First-principles data

Formula, Symmetry, Case, Theory, Result, experiment
wurtzite ZnO, P63mc, -0.8% biaxial strain in the (10-10) plane, DFT (PBEsol), strain-induced change in total energy 1.163 meV atom⁻¹; average in-plane stress (σ_xx + σ_yy)/2 (tensile > 0) -1.444 GPa, -
trigonal NaInTiF₆, "P312, trigonal", -, PET-MAD-S 1.6 (machine-learned potential), arithmetic mean of the Voigt and Reuss shear moduli 7.78 GPa; modulus of elasticity (Hill average) 21.28 GPa; C11 43.32 GPa; C12 32.08 GPa; C13 15.41 GPa; C33 34.93 GPa, -
Pb2Sn2Se2TeS, Cm, +1.6% uniaxial strain along [010], DFT (PBEsol), "strain-induced change in total energy 1.257 meV atom⁻¹; uniaxial stress (+ tensile, − compressive) 0.905 GPa", -
CSi3Ge4, P3m1, -, hybrid DFT (HSE06), computed VBM–CBM gap 0.00 eV, -
tetragonal Ag₂CuAsTe₄, "I4̄, tetragonal", "(110) biaxial strain, ε = +1%", DFT (PBEsol), mean atomic volume 29.0 Å^3/atom, -
hexagonal Ti₄CuInN₂, "P6̄m2, hexagonal", -, DFT (PBEsol), average DOS within approximately ±0.2 eV of the Fermi level 0.644 states/eV per atom; arithmetic mean of the Voigt and Reuss shear moduli 65.99 GPa; modulus of elasticity (Hill average) 173.9 GPa; C11 290.2 GPa; C12 90.25 GPa; C13 100.6 GPa, -
trigonal Ga₄B₂As₃Sb₃, "P3m1, trigonal", "+1.5% (0001) biaxial strain, out-of-plane dimension fixed", N12, lowest Γ-point phonon frequency excluding acoustic modes (imaginary reported as negative) 36.59 cm⁻¹, -
cubic Ba₂ZrTiO₆, "Fm3̄m, cubic", -0.75% uniaxial deformation along [111], optB88-vdW, mean atomic volume 14.0 Å^3/atom, -
tetragonal CuAg₂Al, "I4/mmm, tetragonal", cell parameters taken from CuAg₂In, PET-MAD-S 1.6 (machine-learned potential), lowest Γ-point phonon frequency excluding acoustic modes (imaginary reported as negative) 51.08 cm⁻¹, -
In7N2P4As, R3m, -, hybrid DFT (HSE06), computed VBM–CBM gap 0.00 eV, -
monoclinic Ca₂SbN₃, "C2/c, monoclinic", -, PET-OMat-S+D3(BJ) (machine-learned potential), mean atomic volume 15.9 Å^3/atom, -
1T-NbTe2, P-3m1, +0.75% uniaxial strain along [11-20], rVV10, mean atomic volume 28.0 Å^3/atom, unstrained NbTe2 (C2/m): volume = 26.20 Å³/atom (diffraction)